{"compound": "NdCuCoP₂", "space_group": "I-4m2, tetragonal", "method": "PBEsol+SOC", "total magnetic moment per atom [μB per atom]": 0.62}
{"compound": "Co2Ni3Si10", "space_group": "Immm", "system": "+2.4% biaxial strain in the (001) plane", "method": "DFT (LDA)", "N(E) within ~0.4 eV of EF [states/eV per atom]": 0.203}
{"compound": "Ta₃MoN₂", "space_group": "P3m1, trigonal", "method": "vdW-DF-cx", "N(E) within ~0.4 eV of EF [states/eV per atom]": 0.522}
{"compound": "Li₂ZnGeS₄", "space_group": "I-42m, tetragonal", "method": "SevenNet-l3i5 (machine-learned potential)", "elastic stiffness c44 [GPa]": 20.55, "Poisson's ratio (Hill)": 0.313, "longitudinal wave speed cL in a polycrystal [km/s]": 4.909, "shear sound speed (polycrystalline) [km/s]": 2.559, "ΘD (elastic) [K]": 312.8}
{"compound": "NbGe₂", "space_group": "Pnma, orthorhombic", "method": "MACE-MPA-0 (machine-learned potential)", "mean atomic volume [Å3/atom]": 17.2}
{"compound": "InCuAl2O4", "space_group": "P-6m2", "method": "MACE-MPA-0 (machine-learned potential)", "formation energy [eV atom⁻¹]": -2.21}
{"compound": "Sn₂BiSbTe₅", "space_group": "P1, triclinic", "system": "ordered, space group P1, 67% unlike pairs", "method": "PET-OMat-S (machine-learned potential)", "mean atomic volume [Å3/atom]": 35.6}
{"compound": "C2H6O2", "space_group": "P212121", "method": "r²SCAN+D3(BJ)", "a-axis length [Å]": 4.854, "b-axis lattice constant [Å]": 6.782, "cell parameter along the c axis [Å]": 9.166, "D_calc [g/cm³]": 1.366, "average nearest-neighbor distance [Å]": 1.051, "measured": "a = 5.013, b = 6.915, c = 9.271 Å (130 K, on the paper's own axes)"}
{"compound": "ScTa₅", "space_group": "P-62m, hexagonal", "system": "P = 1 GPa", "method": "r²SCAN+SOC", "N(E) within ~0.2 eV of EF [states/eV per atom]": 1.112, "enthalpy with the Cm phase taken as zero [meV atom⁻¹]": 65.17}
{"compound": "VCuCd₂", "space_group": "P4/mmm, tetragonal", "method": "PBEsol+SOC", "remark": "not the ground state", "total magnetic moment per atom [μB per atom]": 0.49}
{"compound": "CuTeAsSe", "space_group": "R3m", "method": "r²SCANh", "theoretical energy band gap [eV]": 0.88}
{"compound": "InGaCuO₄", "space_group": "R3m, rhombohedral", "method": "DFT-PBEsol", "total magnetic moment per atom [μB per atom]": 0.14}
{"compound": "Y₃CuAg₂Sn₃", "space_group": "P-62m, hexagonal", "method": "DFT (r2SCAN)", "D_calc [g/cm³]": 7.346, "average nearest-neighbor distance [Å]": 2.867, "a-axis length [Å]": 7.565, "cell parameter along the c axis [Å]": 4.114, "mean distance d_avg of the 6 nearest atoms from the Sn site [Å]": 2.995}
{"compound": "Ir₃Cd₇", "space_group": "Im-3m, cubic", "method": "DFT (r2SCAN)", "D_calc [g/cm³]": 10.76, "average nearest-neighbor distance [Å]": 2.759, "a-axis length [Å]": 9.441, "average Cd-site bond length (first coordination sphere) [Å]": 2.850}
{"compound": "V2MoTiN4", "space_group": "P-6m2", "system": "on the lattice of V2MoCrN4", "method": "DFT (r2SCAN)", "bulk modulus B0 [GPa]": 404}
{"compound": "Fe₃Co₄", "space_group": "I4/mmm, tetragonal", "method": "DFT (r2SCAN)", "remark": "doubtful: it includes the strain energy of another functional's geometry", "formation energy [eV atom⁻¹]": -0.19}
{"compound": "PtHgF₆", "space_group": "R-3, rhombohedral", "system": "-0.8% uniaxial deformation along [0001]", "method": "SevenNet-0 (machine-learned potential)", "E_strain [meV atom⁻¹]": 0.073, "uniaxial stress σ (positive in tension) [GPa]": -0.195}
{"compound": "KLuS₂", "space_group": "P6₃/mmc, hexagonal", "method": "CHGNet 0.3.0 (machine-learned potential)", "elastic stiffness c44 [GPa]": 16.98, "Poisson's ratio (Hill)": 0.321, "longitudinal wave speed cL in a polycrystal [km/s]": 3.652, "shear sound speed (polycrystalline) [km/s]": 1.877, "ΘD (elastic) [K]": 213.4}
{"compound": "LaEuAg2Cu2Ge4", "space_group": "C222", "method": "DFT (r2SCAN)", "N(E) within ~0.2 eV of EF [states/eV per atom]": 0.584, "DOS spin polarization near EF [%]": 53.30, "GH [GPa]": 47.43, "polycrystalline Young's modulus (Hill) [GPa]": 120.5, "max. atomic spin moment ms [μ_B]": 6.822, "Poisson's ratio (Hill)": 0.270}
{"compound": "epsilon-InSe", "method": "r²SCAN+D3(BJ)", "mean atomic volume [Å3/atom]": 29.6}
{"compound": "WRuCoSi₃", "space_group": "Pmm2, orthorhombic", "method": "PET-OMat-S (machine-learned potential)", "formation energy [eV atom⁻¹]": -0.24}
{"compound": "AgAlSe₂", "space_group": "P-4m2, tetragonal", "system": "+1.5% equibiaxial strain in (001)", "method": "DFT (r2SCAN)", "median ħω of optical transitions [eV]": 5.828, "E_strain [meV atom⁻¹]": 2.199, "average in-plane stress (σxx + σyy)/2 (tensile > 0) [GPa]": 0.964}
{"compound": "Mn₂Pd₁₂BiSb", "space_group": "I4/mmm, tetragonal", "system": "ferromagnetic (101) sheets with alternating magnetization", "method": "revTPSS", "remark": "doubtful: it includes the strain energy of another functional's geometry", "energy difference ΔE with respect to the ferromagnetically initialised state [meV per Mn atom]": 35.92}
{"compound": "MnAl₂Ge", "space_group": "Cmcm, orthorhombic", "method": "PET-OMat-S (machine-learned potential)", "remark": "without LO-TO splitting", "highest optical phonon frequency at Γ [cm^-1]": 350}
{"compound": "ZnB₂SiO₆", "space_group": "R-3, rhombohedral", "method": "DD-r²SCANH", "theoretical energy band gap [eV]": 8.91}
{"compound": "YPd2Bi", "space_group": "P4/mmm", "system": "P4/mmm order with 33% unlike pairs", "method": "RPA@r²SCAN", "ΔE relative to the Fm-3m configuration [meV atom⁻¹]": 138.8}
{"compound": "La₃NbO₇", "space_group": "Cmcm, orthorhombic", "system": "uniaxial ε_[010] = +2.4%, ε⊥ = 0", "method": "DFT (r2SCAN)", "E_strain [meV atom⁻¹]": 4.086, "uniaxial stress σ (positive in tension) [GPa]": 3.967}
{"compound": "InGa₃S₄", "space_group": "R3m, rhombohedral", "system": "P = 4 GPa", "method": "HSE06+D3(BJ)", "theoretical energy band gap [eV]": 1.86}
{"compound": "ZnMn₂TiO₆", "space_group": "R3, rhombohedral", "system": "+1.5% equibiaxial strain in (0001)", "method": "DFT-PBEsol", "mean atomic volume [Å3/atom]": 10.0}
{"compound": "Ni₃In₄Sn", "space_group": "P4mm, tetragonal", "system": "+0.75% uniaxial deformation along [110]", "method": "DFT (r2SCAN)", "mean atomic volume [Å3/atom]": 18.2}
{"compound": "NaLaIn₂Cl₆", "space_group": "R3, rhombohedral", "method": "B3PW91", "theoretical energy band gap [eV]": 5.15}
{"compound": "In₂B₂PAs₃", "space_group": "Cm, monoclinic", "system": "(010)-plane biaxial strain: +1.5%, cell clamped out of plane", "method": "hybrid DFT (HSE06)", "theoretical min. direct gap [eV]": 0.443}